According to PBEsol, Ag3In2BiO6 in C2/m, no. 12 has a volume of 15.7 A^3/atom.

At the PBE level, RhCo(11-20) surface in P-6m2, no. 187 (4.0 Å film) shows a magnetization M of 1.46 Bohr magnetons per atom.

According to PBE+D3(BJ), Se5S4 in P1, no. 1 has a mass density of 4.092 g/cm^3, an average distance from each atom to its closest neighbor of 2.264 angstrom, a unit cell dimension a of 6.312 angstrom, a unit-cell edge length b of 6.358 angstrom, a lattice constant c of 6.366 angstrom and a mean bond length at the Se site for 2-fold coordination of 2.300 angstrom.

At the HSE06@PBE level, tantalum(V) oxide(110) surface in Cmmm, no. 65 (3.7 Å film) shows a calculated smallest direct gap of 4.782 eV. In experiments on bulk Ta2O5 (Amm2), the band gap is 4.0 eV (powder, diffuse reflectance).

At the LDA level, zinc monoselenide(110) surface (5.9 Å film) shows a surface energy per unit area of 0.56 J m⁻². Experiment gives it a surface energy of 0.6 J/m² ((110) face, fracture energy, fracture experiments).

At the PBEsol level, Pb2TeS(11-20) surface in R-3m, no. 166 (8.7 Å film) shows an ionization potential of 4.74 eV.

According to PBEsol, GST225(010) surface in Cm, no. 8 (6.0 Å film) has a surface energy per unit area of 0.18 J m⁻².

At the PBE+D3(BJ) level, TiSSe in P3m1, no. 156 shows a density of states within about 0.4 eV of the Fermi energy of 0.276 states/eV per atom.

At the PBEsol level, baddeleyite (zirconium oxide) (remark: doubtful: it includes the strain energy of another functional's geometry) shows a formation energy per atom of -3.57 eV per atom. In experiments on it, the formation enthalpy is -259 kcal/mol (monoclinic, 298 K).

According to rSCAN, MoSi3C4 in P3m1, no. 156 has a density of states within about 0.4 eV of the Fermi energy of 0.214 states/eV per atom.

According to r2SCAN, ScAlN2(110) surface in P4/mmm, no. 123 (19.3 Å film) has a calculated E_gap of 1.42 eV.

At the PBEsol level, the (010) surface of AgCuS in Cmcm (6.7 Å film) shows a surface energy per unit area of 0.39 J m⁻².